A (110) slab of GaIr2W [#123] (4.0 Å film) was studied in r2SCAN+SOC, where its calculated energy band gap equals 0.00 eV.
A (001) slab of GaRh6Sc5 [#71] (20.0 Å film) was studied in r2SCAN+SOC, where its vacuum work function equals 4.04 eV.
A neutral platinum interstitial (Pt_i) in ZnPt4Sc2Si3 [#115] (30-atom cell, from the pure elements) was studied in vdW-DF3-opt2 (remark: doubtful: it includes the strain energy of another functional's geometry), where its energy of formation equals 0.24 eV.
The (110) surface of Cs3Au2Br [P4/mmm] (5.9 Å film) was studied in PBEsol, where its calculated energy band gap equals 1.91 eV.
Within PBEsol, Ga3In2NiY3 [#189] is found to have a DOS within ~0.2 eV of E_F of 0.408 states/eV per atom, a G_Hill of 44.47 GPa, a Young's modulus (Voigt–Reuss–Hill average) of 112.0 GPa, a C11 of 115.4 GPa, a C12 of 57.61 GPa and a C13 of 54.59 GPa.
Within r2SCAN, NiGeO3 [R-3] is found to have a maximum local spin moment of 1.683 μ_B.
Within SevenNet-l3i5+D3(BJ) (machine-learned potential), Hg4CdTe5 [#44] (remark: without LO-TO splitting) is found to have a highest phonon wavenumber at q = 0 (without LO–TO splitting) of 146 cm^-1. Experimentally, Hg0.8Cd0.2Te (alloy, F-43m) has a highest zone-centre phonon of 154.2 cm⁻¹ (film, 30 K, far-infrared reflectivity).
Within BLYP, Pb3O4 [Pbam] is found to have a calculated max. energy gap near E_F of 1.107 eV and a calculated electronic gap between occupied and empty levels of 1.107 eV. Experimentally, Pb3O4 (red lead, P42/mbc) has a band gap of 2.14 eV.
Within MACE-MPA-0 (machine-learned potential), TiHf3O8 [#71] is found to have a V/N of 12.2 Å³/atom.
Sn3Ag2Se8 [#12] was studied in HSE06 (remark: doubtful: it includes the strain energy of another functional's geometry), where its heat of formation equals -0.19 eV/atom.
Within PBEsol, a (110)-cut slab of FeNi (about 9 Å thick ({100} on the underlying cubic axes)) is found to have a magnetic moment of 1.67 μ_B/atom.
A neutral cobalt-on-molybdenum antisite defect (Co_Mo) (site 1 of 4) in CoMo15 [#221] (32-atom cell, Mo-rich) was studied in r2SCAN (remark: doubtful), where its energy of formation equals -0.51 eV.
Within LDA, a neutral La interstitial in LaAgCuGe2 [I-4m2] (25-atom cell, from the pure elements) (remark: doubtful: it includes the strain energy of another functional's geometry) is found to have an energy of formation of 3.00 eV.
Within PBEsol, Ga2MoTi2 [#127] (remark: without LO-TO splitting) is found to have a highest phonon wavenumber at q = 0 (without LO–TO splitting) of 356 cm^-1.
Within SCAN+rVV10, a (0001) slab of Mg3Ba [#194] (8.1 Å film) is found to have a vacuum work function of 2.69 eV.
TiCdTeO6 [#149] was studied in r2SCAN+D3(BJ)-ATM, where its m_e* equals 0.52 m₀.